Calculations on Dy4Pt4BiSb3 [P-43m, cubic] with HSE06 (remark: doubtful) yield a density of states within about 0.4 eV of the Fermi energy of 1.007 states/eV per atom.
Calculations on Ag8InSn3 [Imm2, orthorhombic] with r²SCAN yield a density of states within about 0.4 eV of the Fermi energy of 0.231 states/eV per atom, an ω_max(Γ) of the simulation cell of 138.5 cm-1 and a mixing enthalpy with respect to Cmcm Ag2In and Cmcm Ag2Sn of -6.749 meV/atom.
Calculations on MgMoRh2 [Cmmm, orthorhombic] with HSE06 yield a density of states within about 0.4 eV of the Fermi energy of 0.501 states/eV per atom and an ω_max(Γ) of the simulation cell of 340.2 cm-1.
With rVV10, we obtain for Ag3Ga3S3Te2Se [P31m] a density of states within about 0.4 eV of the Fermi energy of 0.532 states/eV per atom, an elastic constant C11 of 32.08 GPa, an elastic constant C12 of 32.02 GPa, an elastic constant C13 of 25.83 GPa, an elastic constant C33 of 45.78 GPa and an elastic constant C44 of 4.54 GPa.
With vdW-DF2, we obtain for AlB2-type hafnium diboride [P6/mmm, hexagonal] a density of states within about 0.4 eV of the Fermi energy of 0.106 states/eV per atom.
With LDA, we obtain for Li2CaMg3Au6 [Cmmm, orthorhombic] a density of states within about 0.4 eV of the Fermi energy of 0.321 states/eV per atom.
Calculations on ScRhNiIn [Imm2, orthorhombic] with r²SCAN yield a density of states within about 0.4 eV of the Fermi energy of 0.611 states/eV per atom.
Calculations on BaMg2Ag3 [P6/mmm, hexagonal] with optB86b-vdW yield a density of states within about 0.4 eV of the Fermi energy of 0.495 states/eV per atom.
With r²SCAN, we obtain for ordered Hf0.5Ti2.5MoGa2 [C2/m, monoclinic] a density of states within about 0.4 eV of the Fermi energy of 0.523 states/eV per atom, an ω_max(Γ) of the simulation cell of 306.2 cm-1 and a mixing enthalpy with respect to Cmmm Ti3MoGa2 and Cmmm Hf3MoGa2 of 31.90 meV/atom.
With optB88-vdW, we obtain for Pd4Te [P-421c, tetragonal] a density of states within about 0.4 eV of the Fermi energy of 0.475 states/eV per atom.
With LAK, we obtain for fluorite-type purple plague a density of states within about 0.4 eV of the Fermi energy of 0.325 states/eV per atom.
Calculations on Pt3Al [R-3m, rhombohedral] with r²SCAN yield a density of states within about 0.4 eV of the Fermi energy of 0.571 states/eV per atom.
With r²SCAN, we obtain for CaCdCu4O6 [Pmm2, orthorhombic] (under biaxial strain of -1.5% in the (100) plane) a density of states within about 0.4 eV of the Fermi energy of 0.282 states/eV per atom, a strain energy E_s of 1.921 meV/atom and a mean in-plane stress σ_∥ (positive = tensile) of -1.734 GPa.
With PBEsol+SOC, we obtain for SrCuBr4 [I4/mcm, tetragonal] a density of states within about 0.4 eV of the Fermi energy of 0.374 states/eV per atom, a maximum local spin moment of 0.289 Bohr magnetons and a magnitude of the largest atomic orbital magnetic moment of 0.008 Bohr magnetons.
With PBEsol+SOC, we obtain for CrCuSe4 [P2/m, monoclinic] a density of states within about 0.4 eV of the Fermi energy of 0.356 states/eV per atom, a maximum local spin moment of 2.739 Bohr magnetons and a magnitude of the largest atomic orbital magnetic moment of 0.015 Bohr magnetons.
With HISS, we obtain for TiNbCu4 [Immm] a density of states within about 0.4 eV of the Fermi energy of 0.322 states/eV per atom.
Calculations on Ti6W3Ni2Pd [Immm, orthorhombic] with r²SCAN yield a density of states within about 0.4 eV of the Fermi energy of 0.592 states/eV per atom, an ω_max(Γ) of the simulation cell of 307.5 cm-1 and a mixing enthalpy with respect to Fm-3m Ti2WNi and Fm-3m Ti2WPd of 1.883 meV/atom.
Calculations on ScTiZr6Cu4 [I4mm] (+1.2% biaxial strain in the (001) plane) with LDA yield a density of states within about 0.4 eV of the Fermi energy of 0.773 states/eV per atom.
Calculations on LuScBiTe [P1, triclinic] with vdW-DF-cx yield a density of states within about 0.4 eV of the Fermi energy of 0.553 states/eV per atom.
Calculations on MnGa4 [Im-3m, cubic] (under biaxial strain of -1% in the (001) plane) with OFR2 yield a density of states within about 0.4 eV of the Fermi energy of 0.303 states/eV per atom and a maximum local spin moment of 1.377 Bohr magnetons. As measured, MnGa4 (Im-3m) has an ordered moment of 0.8 μB (for Mn, at 1.5 K, by neutron powder diffraction, on a polycrystal).
With HSE06, we obtain for ordered WSnS0.5Se3.5 [P3m1, trigonal] a density of states within about 0.4 eV of the Fermi energy of 0.110 states/eV per atom.
With r²SCAN, we obtain for MgCu4P2 [P42/mnm, tetragonal] a density of states within about 0.4 eV of the Fermi energy of 0.143 states/eV per atom.
With PBEsol, we obtain for ordered MgMnSn0.25Si0.5Ge0.25 [I4mm, tetragonal] a density of states within about 0.4 eV of the Fermi energy of 0.552 states/eV per atom, a spin polarisation near the Fermi level of -16.44 %, an ω_max(Γ) of the simulation cell of 358.7 cm-1, a maximum local spin moment of 2.033 Bohr magnetons and a mixing enthalpy with respect to I4mm Mg4Mn4Si3Ge and I4mm Mg4Mn4Sn3Ge of 20.07 meV/atom.
With LDA, we obtain for CuAuMnGeSe4 [I-4] a density of states within about 0.4 eV of the Fermi energy of 0.236 states/eV per atom, a spin polarisation near the Fermi level of 11.11 % and a maximum local spin moment of 3.988 Bohr magnetons.